We ran DFT (r2SCAN) on the (010) facet of monoclinic ScCoTiSi2 (space group C2/m, No. 12) (3.9 Å film) and found that its DOS near EF (about ±0.2 eV) is 0.956 states/eV per atom. When the (10-11) surface of Ti2Pd2Sn (space group R-3m) (3.7 Å film) is calculated with hybrid DFT (HSE06) (remark: doubtful: it includes the strain energy of another functional's geometry), the surface formation energy is 1.72 J/m2. When tetragonal NiRhAl4 (space group P4/mmm, No. 123) is calculated with rSCAN, the DOS near EF (about ±0.4 eV) is 0.439 states/eV per atom and the RhAl2–NiAl2 mixing energy (Fm-3m endmembers as reference) is 6.605 meV/atom. When rhombohedral Ta5W2 (space group R-3m, No. 166) is calculated with DFT (PBEsol), the lowest ω_opt(Γ) (< 0 if imaginary) is 110.0 cm^-1. When the (101) facet of tetragonal Zr3Fe2Au (space group P4/mmm, No. 123) (8.9 Å film) is calculated with DFT (PBEsol), the surface formation energy is 2.13 J/m2. We ran r²SCAN+SOC on a neutral Pt vacancy defect in tetragonal Pt4Ag5 (space group I4/mmm, No. 139) (27-atom cell, Ag-rich) (remark: doubtful: it includes the strain energy of another functional's geometry) and found that its ΔEf is 0.88 eV. When Cl substituting for S in hexagonal SnSSe (space group P63mc, No. 186) (1 in 8) is calculated with r²SCAN+D3(BJ), the theoretical largest energy gap near the Fermi level is 0.925 eV and the theoretical occupied-unoccupied gap is 0.000 eV. In experiments on SnSSe (alloy, P-3m1), the band gap is 1.59 eV (nanostructure, diffuse reflectance). When SrRh6SbAs3 (space group P-6m2) is calculated with DFT (r2SCAN), the a is 7.360 Å and the c-axis length is 3.881 Å. When the (001) facet of monoclinic dipotassium hexabromoosmate (space group C2/m, No. 12) (11.9 Å film) is calculated with hybrid DFT (HSE06), the EA is 4.64 eV. When the (100) facet of tetragonal Pb3SeTe2 (space group P4/nmm, No. 129) (11.3 Å film) is calculated with DFT (r2SCAN) (remark: doubtful), the surface formation energy is 0.31 J/m2. When the (010) facet of monoclinic Mg2HgSe3 (space group Cc, No. 9) (12.7 Å film) is calculated with MACE-MPA-0 (machine-learned potential), the surface formation energy is 0.28 J/m2. When hexagonal Nb2BAs (space group P63/mmc, No. 194) is calculated with hybrid DFT (HSE06), the theoretical E_gap is 0.00 eV. We ran DFT (PBEsol) on the (100) surface of AgGaO2 (space group Pna21) (8.2 Å film) and found that its surface formation energy is 0.84 J/m2. When rhombohedral InGaAl3P5 (space group R3m, No. 160) is calculated with PET-OMat-S (machine-learned potential) (remark: without LO-TO splitting), the top zone-centre optical mode is 454 cm^-1. We ran PET-OMAD-S (machine-learned potential) on a neutral Ca-on-Cd antisite defect in orthorhombic CaPdCd (space group Pnma, No. 62) (24-atom cell, from the pure elements) and found that its ΔEf is 0.33 eV. We ran rSCAN on perovskite-type LaRh3B and found that its DOS near EF (about ±0.4 eV) is 0.580 states/eV per atom. When the (11-20) surface of SrCuAs (space group P-6m2) (8.3 Å film) is calculated with DFT (PBEsol), the theoretical E_gap is 0.29 eV. We ran DFT (LDA) on a neutral Sb vacancy (site 2 of 6) in InGaSb2 (space group Pm) (24-atom cell) and found that its theoretical occupied-unoccupied gap is 0.000 eV. When the (100) facet of tetragonal BaAu2GaAl (space group P4/nmm, No. 129) (6.9 Å film) is calculated with DFT (r2SCAN), the surface formation energy is 0.76 J/m2. When monoclinic Y4TeSSe4 (space group Cm, No. 8) is calculated with hybrid DFT (HSE06), the atomic volume is 29.2 Å³ per atom. When the (111) surface of Rh3Ni (space group Pm-3m) (8.6 Å film) is calculated with DFT (r2SCAN) (remark: doubtful), the workfunction is 5.08 eV. We ran hybrid DFT (HSE06) on Hf substituting for Au in purple plague (gold dialuminide) (space group Fm-3m, No. 225) (12.5% Hf) (remark: doubtful: the k-mesh, or the interpolation on it, may be too coarse) and found that its DOS near EF (about ±0.4 eV) is 0.266 states/eV per atom. When a neutral S vacancy defect in trigonal Zr2S3 (space group P-31c, No. 163) (40-atom cell) is calculated with DFT (r2SCAN), the DOS near EF (about ±0.4 eV) is 0.457 states/eV per atom. We ran rev-vdW-DF2 on rhombohedral Al2SnBr6 (space group R3, No. 146) and found that its theoretical E_gap is 2.17 eV. We ran DFT (r2SCAN) on Ca substituting for Ni in L12 Ni3Sn (4.17% Ca) and found that its DOS near EF (about ±0.4 eV) is 0.630 states/eV per atom. We ran rVV10 on Ni substituting for Pt (5-fold site) in tetragonal SrPt3Ga4 (space group P4/mmm, No. 123) (16.7% Ni) and found that its DOS near EF (about ±0.4 eV) is 0.469 states/eV per atom. We ran DFT (r2SCAN) on a neutral Fe vacancy defect in tetragonal FeCo4Al3 (space group P4/mmm, No. 123) (32-atom cell) and found that its DOS near EF (about ±0.4 eV) is 0.460 states/eV per atom, its spin polarization near the Fermi level is -30.07 %, its total spin moment per cell is 15.72 μB and its maximum site-projected spin moment is 3.030 μB. When the (10-10) surface of rhombohedral Ni3Se2 (space group R32) (6.9 Å film) is calculated with MS1, the theoretical E_gap is 0.00 eV. When the (11-20) facet of hexagonal V2NAs (space group P63/mmc, No. 194) (7.6 Å film) is calculated with DFT (PBEsol), the DOS near EF (about ±0.2 eV) is 0.799 states/eV per atom. When the (100) facet of orthorhombic Cs2TlSb (space group Imm2, No. 44) (11.5 Å film) is calculated with HISS+SOC, the theoretical lowest direct band-gap energy E_dir is 0.519 eV. We ran DFT (r2SCAN) on Ti2CdC MAX phase and found that its a is 3.092 Å and its c-axis length is 14.46 Å. When it is measured, a = 3.1, c = 14.41 Å (MAX phase). When a neutral Sc-on-Bi antisite (3-fold site) in Ba3Sc2Bi4 (space group C2/m) (27-atom cell) is calculated with DFT (r2SCAN), the average outward movement of the atoms coordinating the defect site is -0.161 Å and the largest displacement of a host atom is 0.572 Å.